At the DFT (PBEsol) level, orthorhombic RhNi₅MnTa in Pmmm (+1.6% axial strain in the [010] direction) shows an atomic volume of 12 Å3/atom.

At the HSE12s level, tetragonal ordered Hf₀.₈Zr₀.₂Ag in P4/mmm (remark: doubtful) shows an electronic density of states near the Fermi level (within about 0.2 eV) of 0.891 states/eV per atom.

According to DFT (PBEsol), tetragonal ordered Sc₀.₈Ga₀.₂N in I4̄m2 has a calculated band gap E_g of 2.2 eV.

At the DD-RSH-CAM level, cubic hafnium silicate in F4̄3m (+1.2% axial strain in the [110] direction) shows a calculated direct gap E_g,dir of 9.494 eV.

According to DFT (r2SCAN), trigonal AlIn₃Sc₂N₆ in P3m1 has a C33 of 423.4 GPa, a C44 of 111.9 GPa, a ν_H of 0.249, an isotropic aggregate V_P of 7.537 km/s, a polycrystalline shear wave velocity of 4.359 km/s and a Debye temperature Θ_D from the average sound velocity of 637.5 K.

At the DFT (r2SCAN) level, cubic Ta₂SnKO₆ in Fm3̄m shows a ν_H of 0.319, an isotropic aggregate V_P of 6.414 km/s, a polycrystalline shear wave velocity of 3.310 km/s and a Debye temperature Θ_D from the average sound velocity of 469.5 K.

At the DFT (PBEsol) level, hexagonal AuTi₄AsP₂ in P6̄m2 shows an electronic density of states near the Fermi level (within about 0.2 eV) of 0.786 states/eV per atom.

According to rigid-ion Morse (force field), tetragonal MnMg₇O₈ in P4/mmm (+0.5% axial strain in the [110] direction) has an atomic volume of 10 Å3/atom.

According to vdW-DF-cx, rhombohedral ordered PbS₀.₂Te₀.₈ in R3̄m has a reciprocal of the direction-averaged inverse hole effective mass of 0.131 m_e.

According to MACE-MPA-0 (machine-learned potential), cubic GaZnNiRh in F4̄3m ((110) biaxial strain, ε = +1.2%) has a strain energy per atom of 2.894 meV/atom and an average in-plane stress (σ_xx + σ_yy)/2 (tensile > 0) of 2.848 GPa.

According to PET-OMAD-S+D3(BJ) (machine-learned potential), triclinic AlGaZnSe₂TeS in P1 has an atomic volume of 23 Å3/atom.

At the DFT (r2SCAN) level, Mo4Co3Ir in Pmm2 (at 2 GPa) shows a lattice constant a of 4.291 angstrom, a lattice parameter b of 5.299 angstrom, a unit cell dimension c of 4.644 angstrom, a density of 11.84 g/cm3, an average distance from each atom to its closest neighbor of 2.603 angstrom and a shortest center-to-vertex distance in the Mo coordination polyhedron of 2.585 angstrom.

At the AM05 level, chalcopyrite CuBSe₂ shows a calculated band gap E_g of 1.4 eV.

At the hybrid DFT (HSE06) level, Bi2YS4Cl in C2/m (at 1 GPa) shows a calculated band gap E_g of 2.5 eV.

At the DFT (PBEsol) level, orthorhombic Ni₃PtFe₃Mn in Imm2 shows a lattice constant a of 3.580 angstrom, a lattice parameter b of 3.591 angstrom, a unit cell dimension c of 14.35 angstrom, a density of 10.69 g/cm3 and an average distance from each atom to its closest neighbor of 2.493 angstrom.

At the r²SCAN50+SOC level, triclinic C₉H₈INO₂S in P1̄ (P = 3 GPa) shows a calculated direct gap E_g,dir of 5.944 eV.

According to DD-r²SCANH, trigonal CeCs₂Br₆ in P3̄m1 (same cell size and shape as Cs₂CeCl₆) has a calculated direct gap E_g,dir of 3.613 eV.

According to hybrid DFT (HSE06), Pb2Zn2S3Te in Amm2 (at 3 GPa) has an atomic volume of 26 Å3/atom.

According to M06-2X, BaAu2GeS2Se2 in P21212 (on the lattice of SrAu2GeS2Se2) has a calculated direct gap E_g,dir of 3.940 eV.

At the MACE-MPA-0+D3(BJ) (machine-learned potential) level, orthorhombic Cd₄AsSe₂I in Aem2 shows a formation enthalpy of -0.4 eV per atom.

At the SevenNet-l3i5 (machine-learned potential) level, trigonal Ga₆NP₄As in P3m1 shows a B_0 of 75 GPa.

According to PET-OMat-S (machine-learned potential), Ta5Cr2 in R-3m has a frequency of the lowest Γ-point optical mode (negative values denote imaginary frequencies) of 104.7 cm-1.

According to DFT (PBEsol), tetragonal Pt₃Nb₂ in I4/mmm has a formation enthalpy of -0.6 eV per atom.

According to DFT-LDA, tetragonal NiTl₂H₄ in I4/mmm has an electronic density of states near the Fermi level (within about 0.2 eV) of 0.241 states/eV per atom.

At the DFT (r2SCAN) level, scrutinyite (lead dioxide) (-1.6% axial strain in the [001] direction) shows a lattice constant a of 5.102 angstrom, a lattice parameter b of 5.964 angstrom, a unit cell dimension c of 5.401 angstrom, a density of 9.668 g/cm3, an average distance from each atom to its closest neighbor of 2.138 angstrom and a shortest center-to-vertex distance in the O coordination polyhedron of 2.138 angstrom. In the lab, PbO2 (Pbcn) shows a = 4.947, b = 5.951, c = 5.497 Å (diffraction, on the paper's own axes). In the lab, unstrained PbO2 (α, Pbcn) shows a density of 9.67 g/cm³.

According to SevenNet-0 (machine-learned potential), cubic GaLuLa₆O in F4̄3m has a formation enthalpy of -0.7 eV per atom.

According to DFT (r2SCAN), monoclinic ZrHf₂Sr₂O₈ in C2/m has an average nearest-neighbor distance at the 6-coordinate Sr site of 2.540 angstrom.

According to hybrid DFT (HSE06), monoclinic MnAgK₂Br₆ in C2/m (FM state) has a largest atomic spin magnetic moment of 4.261 μB.

According to MS0, tetragonal ordered La₂Zn₀.₅Cd₀.₅As₄ in I4̄2m has an electronic density of states near the Fermi level (within about 0.4 eV) of 0.231 states/eV per atom.

According to DFT (r2SCAN), cubic GaNiMo₄S₈ in F4̄3m has a frequency of the lowest Γ-point optical mode (negative values denote imaginary frequencies) of 136.0 cm-1.

At the r²SCAN+rVV10 level, W4Te7Se in Cm shows a lattice constant a of 28.97 angstrom, a lattice parameter b of 3.514 angstrom, a unit cell dimension c of 6.083 angstrom, a density of 9.366 g/cm3, an average distance from each atom to its closest neighbor of 2.679 angstrom and a ∠(a, c) of the conventional cell of 102.1 °.

At the DFT (PBEsol) level, tetragonal BiNiPd₆ in P4/mmm shows a frequency of the lowest Γ-point optical mode (negative values denote imaginary frequencies) of 77.51 cm-1.